Simulation summary

columbite TiO2, neutral Ti vacancy (V_Ti), 24 atoms per supercell by DFT (PBE) => mean radial displacement of the defect's first coordination shell (positive outward) 0.170 angstrom, maximum host-atom displacement 0.314 angstrom
ordered Hf0.25Zr0.75O2 [P-42m, #111], neutral O vacancy (V_O) (next to 1 Hf and 1 Zr), 24 atoms per supercell by HSE06@PBE => calculated max. energy gap near EF 3.716 eV, calculated energy gap between occupied and unoccupied states 2.078 eV
ordered Sn0.25Si0.75 [C2/m, #12], (110) slab, hydrogen-terminated film, 7.7 Å thick by r2SCAN meta-GGA => ionization potential 5.14 eV
α-Bi, (11-20) slab, 4.6 Å thick layer by DFT (PBEsol) => calculated band gap 0.00 eV; vs experiment: bulk Bi (R-3m): smallest direct gap = 0.01 eV (semimetal, gap at L point, approximate)
Li1 Zn1 [Pm-3m, #221], (110) slab, 8.6 Å thick layer by PBE+D3(BJ) (remark: doubtful: it includes the strain energy of another functional's geometry) => specific surface energy 1.05 J/m²
Na6 O1 S5 [P31m, #157], neutral S vacancy (V_S) (site 2 of 3), pure-element reservoirs, 36-atom supercell by r2SCAN+D3(BJ)-ATM => ΔEf 0.51 eV
Mg3Zn2O5 [Immm], (001) surface, 15.0 Å film by PBEsol+D3(BJ) => electron affinity 3.00 eV
Ge1 Si4 Sn1 [Imm2, #44] by HSE06@PBE => calculated band gap 0.84 eV
MgMn6Ge6 [P6/mmm] by DFT-LDA => total magnetic moment per atom 0.85 μB per atom; vs experiment: saturation moment per atom = 0.9385 μB (polycrystal, in a saturating field, 5 K, magnetisation at 9 T)
B2 Co1 Ni1 [C2/m, #12], (100) slab, 10.8 Å thick layer by PW91 => work function Φ 4.79 eV
ordered GaTe0.75S0.25 [P3m1, #156] by PET-MAD-S 1.6+D3(BJ) (machine-learned potential) => mean atomic volume 28.0 Å³ per atom
fluorite-type CoSi2 [Fm-3m], (111) surface, 12.3 Å film by RPBE => electronic DOS in a window of about ±0.2 eV centered on the Fermi energy 0.517 states/eV per atom
zinc-blende BP [F-43m], (110) surface, 20.9 Å film by rSCAN => ionization potential 5.74 eV
Ta2NbVO10 [Pm], N substituting for O (site 9 of 10), 5% N by LDA+U => net spin magnetic moment per cell 1.003 μ_B, maximum local spin moment 0.478 μ_B
MgZnO2 [P3m1], Ga substituting for Zn (site 1 of 2), 12.5% Ga by DFT (PBEsol) => a 3.267 angstrom, lattice parameter c 10.35 angstrom, average bond length at the dopant site (4 nearest neighbors) 1.897 angstrom, volume change per atom 0.848 %
Ca1 F2, (111)-oriented film, ≈13 Å thick, F → Br substitution at the outermost F sites by HSE06@PBE => ionization potential 8.34 eV